tetragonal Cu2PtCo (I4/mmm, tetragonal)
functional: EAM (force field)
elastic constant C44: 84.35 GPa
Poisson's ratio (Hill average): 0.365
longitudinal speed of sound in a polycrystal: 4.306 km/s
transverse speed of sound in a polycrystal: 1.985 km/s
elastic Debye temperature: 292.2 K

SbAt3 (R-3)
functional: PET-MAD-S 1.6+D3(BJ) (machine-learned potential)
elastic constant C44: 11.04 GPa
Poisson's ratio (Hill average): 0.207

cubic InCuAgHf (F-43m, cubic)
functional: PBEsol
elastic constant C44: 67.16 GPa
Poisson's ratio (Hill average): 0.368
longitudinal speed of sound in a polycrystal: 4.013 km/s
transverse speed of sound in a polycrystal: 1.831 km/s
elastic Debye temperature: 237.8 K

trigonal Ag7Cu2 (P-31m, trigonal)
functional: EAM (force field)
elastic constant C44: 31.36 GPa
Poisson's ratio (Hill average): 0.359
longitudinal speed of sound in a polycrystal: 4.013 km/s
transverse speed of sound in a polycrystal: 1.879 km/s
elastic Debye temperature: 249.2 K

trigonal KGeVCl6 (P312, trigonal)
functional: PBEsol
elastic constant C44: 7.41 GPa
largest spin moment on one atom: 1.867 μB
Poisson's ratio (Hill average): 0.315
longitudinal speed of sound in a polycrystal: 3.311 km/s
transverse speed of sound in a polycrystal: 1.722 km/s
elastic Debye temperature: 190.0 K

hexagonal Al3CuIn3Ge2 (P-62m, hexagonal)
functional: PET-OMat-S (machine-learned potential)
elastic constant C44: 24.82 GPa
highest zone-centre vibration of the computed cell: 253.6 cm⁻¹
Poisson's ratio (Hill average): 0.329
longitudinal speed of sound in a polycrystal: 3.775 km/s
transverse speed of sound in a polycrystal: 1.907 km/s
elastic Debye temperature: 235.0 K

tetragonal ZnMgSr (P4/nmm, tetragonal)
functional: MACE-MPA-0 (machine-learned potential)
elastic constant C44: 20.38 GPa
Poisson's ratio (Hill average): 0.279
longitudinal speed of sound in a polycrystal: 3.585 km/s
transverse speed of sound in a polycrystal: 1.983 km/s
elastic Debye temperature: 216.2 K

tetragonal WNb2Ge2 (P4/mbm, tetragonal)
functional: MACE-MPA-0 (machine-learned potential)
elastic constant C44: 119.6 GPa
highest zone-centre vibration of the computed cell: 270.7 cm⁻¹
Poisson's ratio (Hill average): 0.305
longitudinal speed of sound in a polycrystal: 5.523 km/s
transverse speed of sound in a polycrystal: 2.924 km/s
elastic Debye temperature: 386.4 K

rhombohedral Al2B4N5P (R3, rhombohedral)
functional: PET-MAD-S 1.6+D3(BJ) (machine-learned potential)
elastic constant C44: 8.14 GPa
Poisson's ratio (Hill average): 0.260

ZrPtPdIn (F-43m)
functional: PBEsol
elastic constant C44: 65.61 GPa
Poisson's ratio (Hill average): 0.411

SrPdRuGe2 (I-4m2)
functional: PET-MAD-S 1.6 (machine-learned potential)
elastic constant C44: 56.37 GPa
Poisson's ratio (Hill average): 0.238
longitudinal speed of sound in a polycrystal: 4.299 km/s
transverse speed of sound in a polycrystal: 2.521 km/s
elastic Debye temperature: 309.5 K

hexagonal CuY2As2 (P63/mmc, hexagonal)
functional: PET-MAD-S 1.6 (machine-learned potential)
elastic constant C44: 57.11 GPa
Poisson's ratio (Hill average): 0.249
longitudinal speed of sound in a polycrystal: 4.907 km/s
transverse speed of sound in a polycrystal: 2.836 km/s
elastic Debye temperature: 339.2 K

tetragonal AlNaPo2 (I4/mcm, tetragonal)
functional: PET-MAD-S 1.6+D3(BJ) (machine-learned potential)
elastic constant C44: 13.38 GPa
Poisson's ratio (Hill average): 0.301

rhombohedral InAl5PAs5 (R3, rhombohedral)
functional: PET-OMAD-S+D3(BJ) (machine-learned potential)
elastic constant C44: 28.00 GPa
highest zone-centre vibration of the computed cell: 414.2 cm⁻¹
energy of mixing from In6PAs5 and Al6PAs5 in the R3 structure: 4.230 meV/atom
Poisson's ratio (Hill average): 0.298
Vickers hardness (empirical estimate): 5.107 GPa
longitudinal speed of sound in a polycrystal: 5.409 km/s

tetragonal lanthanum orthovanadate
functional: r2SCAN
elastic constant C44: 37.41 GPa
Poisson's ratio (Hill average): 0.362
longitudinal speed of sound in a polycrystal: 5.968 km/s
transverse speed of sound in a polycrystal: 2.775 km/s
elastic Debye temperature: 375.6 K

rhombohedral CuAg8 (R-3, rhombohedral)
functional: PET-MAD-S 1.6 (machine-learned potential)
elastic constant C44: 25.91 GPa
Poisson's ratio (Hill average): 0.343
longitudinal speed of sound in a polycrystal: 3.611 km/s
transverse speed of sound in a polycrystal: 1.764 km/s
elastic Debye temperature: 230.4 K

Y2O3 (R-3c)
functional: PBEsol
elastic constant C44: 65.60 GPa
Poisson's ratio (Hill average): 0.308
longitudinal speed of sound in a polycrystal: 6.663 km/s
transverse speed of sound in a polycrystal: 3.509 km/s
elastic Debye temperature: 481.5 K
lab value: Y2O3 (Ia-3): Poisson's ratio 0.3 (polycrystal, 99.99% dense, ultrasonic pulse-echo), longitudinal speed of sound 6.931 km/s (polycrystal, 99.7% dense, ultrasonic), transverse speed of sound 3.712 km/s (polycrystal, 99.7% dense, ultrasonic); Y2O3 (cubic, Ia-3): Debye temperature 487.1 K (polycrystal, 298 K, from elastic constants, resonance)

ferroelectric LiNbO3 (R3c)
functional: vdW-DF-cx
elastic constant C44: 52.23 GPa
Poisson's ratio (Hill average): 0.278
longitudinal speed of sound in a polycrystal: 6.534 km/s
transverse speed of sound in a polycrystal: 3.624 km/s
elastic Debye temperature: 545.5 K
lab value: C44 59.84 GPa (296 K, ultrasonic velocities), Poisson's ratio 0.25, longitudinal speed of sound 6.57 km/s (acoustic velocity for backward Brillouin scattering), transverse speed of sound 3.57 km/s, Debye temperature 583 K (4 to 10 K, calorimetric, niobium-rich crystal, heat capacity)

hexagonal IrLi2Si3 (P63/mmc, hexagonal)
functional: MACE-MPA-0 (machine-learned potential)
elastic constant C44: 51.63 GPa
Poisson's ratio (Hill average): 0.275
longitudinal speed of sound in a polycrystal: 5.257 km/s
transverse speed of sound in a polycrystal: 2.929 km/s
elastic Debye temperature: 399.2 K
lab value: Debye temperature 486 K (polycrystal, calorimetric, T^3 term of normal-state heat capacity below 7 K)

tetragonal Cu2Ni3Co2 (I4mm, tetragonal)
functional: EAM (force field)
elastic constant C44: 101.7 GPa
Poisson's ratio (Hill average): 0.301
longitudinal speed of sound in a polycrystal: 5.249 km/s
transverse speed of sound in a polycrystal: 2.801 km/s
elastic Debye temperature: 415.9 K

trigonal Zn2Rh3Sb (P-3m1, trigonal)
functional: PET-OMAD-S (machine-learned potential)
elastic constant C44: 38.83 GPa
Poisson's ratio (Hill average): 0.379
longitudinal speed of sound in a polycrystal: 4.707 km/s
transverse speed of sound in a polycrystal: 2.077 km/s
elastic Debye temperature: 287.9 K

trigonal ZnCdBa2O2S2 (P3m1, trigonal)
functional: SevenNet-0+D3(BJ) (machine-learned potential)
elastic constant C44: 23.89 GPa
Poisson's ratio (Hill average): 0.346
longitudinal speed of sound in a polycrystal: 4.094 km/s
transverse speed of sound in a polycrystal: 1.987 km/s
elastic Debye temperature: 234.2 K

rhombohedral PdK4As2 (R-3m, rhombohedral)
functional: PET-OMAD-S (machine-learned potential)
elastic constant C44: 4.33 GPa
Poisson's ratio (Hill average): 0.334
longitudinal speed of sound in a polycrystal: 2.981 km/s
transverse speed of sound in a polycrystal: 1.488 km/s
elastic Debye temperature: 151.8 K

TaCo2Al5 (I4/mmm)
functional: PET-OMat-S (machine-learned potential)
elastic constant C44: 101.7 GPa
Poisson's ratio (Hill average): 0.228
longitudinal speed of sound in a polycrystal: 6.392 km/s
transverse speed of sound in a polycrystal: 3.793 km/s
elastic Debye temperature: 520.4 K

tetragonal AuRhZr (I4mm, tetragonal)
functional: PBEsol
elastic constant C44: 66.52 GPa

tetragonal NbZr3Hf2N6 (P4mm, tetragonal)
functional: PET-OMat-S (machine-learned potential)
elastic constant C44: 91.35 GPa
Poisson's ratio (Hill average): 0.283

rhombohedral CuK2Rb3As2 (R-3m, rhombohedral)
functional: PET-OMat-S (machine-learned potential)
elastic constant C44: 9.48 GPa
highest zone-centre vibration of the computed cell: 241.1 cm⁻¹
Poisson's ratio (Hill average): 0.240
longitudinal speed of sound in a polycrystal: 2.997 km/s
transverse speed of sound in a polycrystal: 1.753 km/s
elastic Debye temperature: 178.5 K

tetragonal Ag2Ta3 (I4/mmm, tetragonal)
functional: EAM (force field)
remark: doubtful: it relaxed to a cell whose proportions differ from the given one's by over 8%
elastic constant C44: 73.95 GPa
Poisson's ratio (Hill average): 0.350
longitudinal speed of sound in a polycrystal: 3.818 km/s
transverse speed of sound in a polycrystal: 1.833 km/s
elastic Debye temperature: 232.9 K

tetragonal CuWTi (P4/nmm, tetragonal)
functional: PET-OMat-S (machine-learned potential)
elastic constant C44: 83.58 GPa
Poisson's ratio (Hill average): 0.304
longitudinal speed of sound in a polycrystal: 5.063 km/s
transverse speed of sound in a polycrystal: 2.688 km/s
elastic Debye temperature: 364.3 K

hexagonal GaIrFe (P-62m, hexagonal)
functional: PET-OMat-S (machine-learned potential)
elastic constant C44: 41.17 GPa
Poisson's ratio (Hill average): 0.354
longitudinal speed of sound in a polycrystal: 4.298 km/s
transverse speed of sound in a polycrystal: 2.041 km/s
elastic Debye temperature: 282.3 K

trigonal Nb2LiNaSe4 (P-3m1, trigonal)
functional: PET-MAD-S 1.6 (machine-learned potential)
elastic constant C44: 41.70 GPa
Poisson's ratio (Hill average): 0.234
longitudinal speed of sound in a polycrystal: 4.716 km/s
transverse speed of sound in a polycrystal: 2.781 km/s
elastic Debye temperature: 341.9 K

hexagonal AlCo5 (P-62m, hexagonal)
functional: SevenNet-0 (machine-learned potential)
elastic constant C44: 65.15 GPa
Poisson's ratio (Hill average): 0.342
longitudinal speed of sound in a polycrystal: 5.894 km/s
transverse speed of sound in a polycrystal: 2.889 km/s
elastic Debye temperature: 432.3 K